First-principles data

crystal; symmetry; method; mean atomic volume [Å³/atom]; lab value
SrAu2S2; P-3m1; DFT-r2SCAN; 23; -
Al4AsBi6In3; #160; DFT-r2SCAN; 33; -
Pb3Sr; #221; DFT (LDA); 29; Pb3Sr (P4/mmm): volume = 30.84 Å³/atom (diffraction)
As2Bi2Hf3Ta; #156; PET-OMAD-S (machine-learned potential); 21; -